Simulation summary

According to DFT (r2SCAN), the LaFe<sub>2</sub>Ge<sub>2</sub>(103) surface (I4/mmm, #139) has a surface energy of 1.07 J/m2.
At the DFT (r2SCAN) level, Na<sub>2</sub>AgSb (Cmcm, #63) shows a shear modulus of 16 GPa and a Young's modulus of 40 GPa.
At the an estimate of Ce³⁺'s light (PBEsol ΔSCF and a learned potential's force constants, scaled to measurement) level, norsethite BaMg(CO<sub>3</sub>)<sub>2</sub> (R-3c, #167) shows an estimated energy of Ce³⁺'s 5d-4f emission of 3.64 eV.
According to DFT (r2SCAN), the V<sub>4</sub>W<sub>3</sub>Al(001) surface (Pmmm, #47) (remark: on the VW side of (001), with the saddle 0.39 eV below the gas) has a barrier to splitting gaseous H2O in r2SCAN of 0.00 eV.